Simulation summary

NaPd3O4 (Pm-3n)
functional: r2SCAN
calculated density: 7.41 g/cc
energy relative to competing phases: -55 meV atom⁻¹
atomisation energy per atom: 3.98 eV/atom
total DOS at the Fermi energy: 0.31 per eV per atom

AgCdCuSiTe4 (I-4)
functional: the study of doping limits (r2SCAN+rVV10, against HSE06's band edges)
n-type doping limit below the conduction band minimum: 0.794 eV
p-type doping limit relative to the valence band maximum: 0.04 eV

FeIr4 (I4/m), (231) surface
functional: r2SCAN+rVV10
WF: 5.0 eV

rock-salt calcium selenide
functional: HSE06
calculated E_g^dir: 4.01 eV
calculated band gap including spin-orbit coupling: 2.82 eV
expt.: smallest direct gap = 4.9 eV (NaCl type, single crystal, 2 K, direct gap at X point), band gap = 3.85 eV (NaCl type, single crystal, 2 K, indirect, X conduction band to Gamma valence band)

orthorhombic silver indium sulfide
functional: r2SCAN
average volume per atom: 25 Å3/atom
expt.: volume = 24.22 Å³/atom (diffraction)

Au5Cr (Cmmm)
functional: r2SCAN
max. atomic moment: 3.83 μB
magnetic polarization J: 0.00 T
absolute DOS spin polarization at E_F: 0.00 %
E(lowest non-FM order) − E(FM): -31 meV per magnetic atom

Al2TiZn (P4/mmm)
functional: r2SCAN+rVV10
ΔH_f: -0.4 eV/atom
expt.: Al2TiZn (alloy, Pm-3m): formation enthalpy = -140 kJ/mol, or -0.3628 eV/atom (300 K, direct drop calorimetry)

CuHf4Ru (F-43m)
functional: r2SCAN
K_0: 143 GPa

BSb4Th5 (I4/m)
functional: r2SCAN+rVV10
calculated band gap E_g: 0.0 eV

BeO3Sr2 (C2/c), (001) surface
functional: r2SCAN+rVV10
remark: may be polar
γ_surf: 1.7 J m⁻²

KMo2O8Sb (P-1)
functional: r2SCAN
modulus of rigidity (G): 19 GPa
E: 47 GPa

Ga3LaMgO7 (Cmm2)
functional: an estimate of Ce³⁺'s light (r2SCAN+U ΔSCF and a learned potential's force constants, scaled to measurement)
predicted energy of the 5d–4f luminescence of Ce³⁺: 2.83 eV

Cu2MgSnTe4 (I-42m), (102) surface, slab: large
functional: the study of adsorption in HSE06 (starting from r2SCAN+rVV10's structures)
remark: at this coverage
E_ad of H using HSE06: 0.05 eV

MgMo2O4 (Fd-3m), neutral Mo vacancy defect, Mo-rich
functional: r2SCAN+U
formation energy E_f: 2.7 eV

FeBe3Cd4Sn8P16 (I-4)
functional: r2SCAN
calculated density: 4.49 g/cc
energy relative to competing phases: 62 meV atom⁻¹
atomisation energy per atom: 3.32 eV/atom

BiGa2S4 (P4/nnc)
functional: a fit to the RPA's screening (on r2SCAN's bands)
inverse screening radius: 1.21 Å⁻¹

covellite copper(II) sulfide
functional: r2SCAN
average volume per atom: 17 Å3/atom
expt.: volume = 16.82 Å³/atom (55 K, diffraction)

CuAl3P2Se2 (P-4m2)
functional: HSE06
N_v*K* for holes (HSE06): 1.3
HSE06 hole effective mass along the lightest direction: 0.89 m0
maximum effective mass of holes over all directions with the HSE06 hybrid functional: 1.81 m0
smallest HSE06 direct gap between the top two valence bands near the band edge: 0.04 eV
assured hole Fermi surface complexity factor (HSE06): 1.3
assured valence-band density of states effective mass at the HSE06 level: 1.26 m0

Ag16Cd7O32Si8V (P1)
functional: r2SCAN
remark: the magnetic order is undecided
max. atomic moment: 1.44 μB
magnetic polarization J: 0.03 T
absolute DOS spin polarization at E_F: 2 %
E(lowest non-FM order) − E(FM): 0.0 meV per magnetic atom

Be2PbGeP4 (I-4), (112) surface
functional: r2SCAN
remark: may be polar
γ_surf: 0.9 J m⁻²

Ca4N4Re (P-1), (011) surface
functional: r2SCAN
γ_surf: 0.7 J m⁻²

C4O2S4 (P21/c), native S interstitial
functional: the study of a defect in DD-RSH-CAM (with r2SCAN+rVV10's lattice and size correction)
DD-RSH-CAM acceptor transition level of the defect relative to the valence band maximum: 3.36 eV
min(E_T − E_V, E_C − E_T) for the deepest defect level in DD-RSH-CAM: 1.44 eV

Li9V5Si2O16 (P-1)
functional: r2SCAN+U
modulus of rigidity (G): 84 GPa
E: 207 GPa

Nb16O80SeV15 (Cm)
functional: r2SCAN
total magnetic moment per atom: 0.0 μB per atom

In3O2Y6 (I4/mmm)
functional: r2SCAN
modulus of rigidity (G): 33 GPa
E: 86 GPa

CsGaP (C2/m)
functional: r2SCAN
modulus of rigidity (G): 9 GPa
E: 23 GPa

Ni2Mn3O8 (R-3m)
functional: r2SCAN+U
total magnetic moment per atom: 0.7 μB per atom

B12Na2Ni2O21 (C2/c)
functional: r2SCAN
calculated density: 2.89 g/cc
energy relative to competing phases: -14 meV atom⁻¹
atomisation energy per atom: 6.36 eV/atom

AlGa24In7N32 (P-43m), (110) surface
functional: r2SCAN
γ_surf: 1.8 J m⁻²

chalcopyrite zinc tin arsenide (I-42d)
functional: r2SCAN+rVV10
calculated density: 5.55 g/cc
energy relative to competing phases: -98 meV atom⁻¹
atomisation energy per atom: 3.07 eV/atom
expt.: density = 5.53 g/cm³ (298 K, pycnometry)

Al4HoNi (Cmcm)
functional: r2SCAN
modulus of rigidity (G): 67 GPa
E: 165 GPa

V2Cr2C3 (C2/m)
functional: PBEsol
ΔH_f: -0.4 eV/atom